Computed values

According to DFT (PBEsol), CrAlH6 [R-3] (remark: without LO-TO splitting) has a highest zone-center phonon of 1884 cm-1.

According to DFT (PBEsol), monoclinic Mo2TaCN2 [Cm] has a resistivity at 300 K of 21.4 μΩ cm.

According to HSE06 hybrid DFT, B27 TiSi has a density of states within about 0.2 eV of the Fermi level of 0.151 states/eV per atom.

According to HSE06 hybrid DFT, Rb2Na4Ag2S3O [Pm] has a bulk modulus of 18 GPa.

According to r2SCAN meta-GGA, Cd2Sn2P3Sb [C2] (+3% biaxial strain in the (010) plane) has a longest distance from Cd to its first shell of neighbours of 2.818 Å and a strain normal to the (010) plane of -3.433 %.

According to mBEEF, tetragonal ZrHfO4 [P-42_1m] (remark: doubtful: it includes the strain energy of another functional's geometry) has a formation energy of -3.77 eV/atom.

At the HSE06 hybrid DFT level, orthorhombic GaMgLiO3 [Imm2] shows a lattice constant a of 2.921 Å, a lattice constant b of 4.073 Å, a lattice constant c of 8.885 Å, a density of 4.680 g/cm³, a mean distance to the nearest neighbour of 2.016 Å and a mean distance from Ga to its 6 nearest neighbours of 2.010 Å.

According to PBEsol+D3, rhombohedral GaIn3Se2S2 [R3m] has a lowest optical phonon at the zone centre (negative if imaginary) of 28.46 cm⁻¹.

At the r2SCAN-L level, cubic FeBaO3 (-1.2% isotropic strain within the (111) plane) shows a volume of 11.9 Å³/atom. In experiments on unstrained FeBaO3 (R3m), the volume is 13.08 Å³/atom (293 K, diffraction).

According to AM05, tetragonal Al4NP2Sb [P-4m2] (+1.6% isotropic strain within the (110) plane) has a volume of 19.3 Å³/atom.

At the r2SCAN+D3(BJ)-ATM level, SrSnWO6 [P312] shows a formation energy of -2.45 eV/atom.

At the r2SCAN meta-GGA level, tetragonal In2ScYN4 [I-4m2] (+4.5% isotropic strain within the (001) plane) shows a strain normal to the (001) plane of -3.269 %.

At the DFT (PBEsol) level, tetragonal Ir2La2GeSi [P4mm] (remark: without LO-TO splitting) shows a highest zone-center phonon of 343 cm-1.

According to HISS, orthorhombic Ga2IrSc [Cmcm] (under 6 GPa) has a lowest optical phonon at the zone centre (negative if imaginary) of 66.21 cm⁻¹.

According to r2SCAN meta-GGA, tetragonal In5PdZr [P4/mmm] has a lattice constant a of 4.651 Å, a lattice constant c of 7.170 Å, a density of 8.261 g/cm³ and a mean distance to the nearest neighbour of 2.870 Å.

According to optPBE-vdW, hexagonal NbHfN2 [P6_3/mmc] has a volume of 11.3 Å³/atom.

According to DFT (PBEsol), hexagonal InCaAsO [P6_3mc] has a volume of 20.9 Å³/atom.

According to PET-OMat-S (machine-learned potential), tetragonal GaNaO2 [I-42d] (-3% isotropic strain within the (100) plane) has an energy relative to the unstrained cell of 9.597 meV/atom and a mean in-plane stress, positive in tension of -3.936 GPa.

At the DFT-LDA level, tetragonal InPt2Mg [P4/mmm] (remark: doubtful) shows a mean Fermi velocity of 9.640 10⁵ m/s.

At the PET-MAD-S 1.6+D3(BJ) (machine-learned potential) level, rhombohedral ScFrSe2 [R-3m] shows a bulk modulus of 41 GPa.

According to HSE06+D3(BJ), monoclinic HgSbP [Cm] (+1.6% [010] uniaxial strain, lateral dimensions fixed) has a density of states within about 0.2 eV of the Fermi level of 0.048 states/eV per atom.

At the DD-RSH-CAM level, rhombohedral Zr3S2Se4 [R3] (uniaxially strained by -2% along [0001]) shows a calculated smallest direct gap of 1.903 eV.

At the WC level, GeSi2 [I41/amd] (remark: doubtful: it includes the strain energy of another functional's geometry) shows a formation energy of 0.02 eV/atom.

At the HSE06 hybrid DFT level, monoclinic Zn7SeS5Te [Cm] shows a volume of 21.5 Å³/atom.

At the DFT (PBEsol) level, tetragonal Cu2NiPt [P4/mmm] shows a density of states within about 0.4 eV of the Fermi level of 1.381 states/eV per atom.

According to OFR2, trigonal Zr2S2SeTe [P3m1] has a density of states within about 0.2 eV of the Fermi level of 0.238 states/eV per atom.

At the r2SCAN meta-GGA level, orthorhombic RhIr3Co2Ta2 [Fmmm] (remark: without LO-TO splitting) shows a highest zone-center phonon of 254 cm-1.

At the PET-OMat-S (machine-learned potential) level, tetragonal Al2Cu2NiRhZr2 [P-4m2] (remark: doubtful: the cell is unstable against strain in DFT) shows an elastic constant C44 of 33.96 GPa, a Poisson's ratio (Hill average) of 0.404, a longitudinal speed of sound in a polycrystal of 5.026 km/s, a transverse speed of sound in a polycrystal of 2.017 km/s and an elastic Debye temperature of 274.7 K.

According to r2SCAN meta-GGA, rhombohedral TaAgCl6 [R-3] (+1.5% isotropic strain within the (0001) plane) has a lowest optical phonon at the zone centre (negative if imaginary) of 44.12 cm⁻¹.

According to rVV10, TiPtS3Te [P3m1] has an elastic constant C33 of 42.69 GPa, an elastic constant C44 of 13.78 GPa and a Poisson's ratio (Hill average) of 0.283.

At the r2SCAN meta-GGA level, YAuO2 [R-3m] shows a static dielectric constant of 11.1.

According to DFT (PBEsol), orthorhombic InScLaMg [Imm2] has a density of states within about 0.4 eV of the Fermi level of 0.791 states/eV per atom.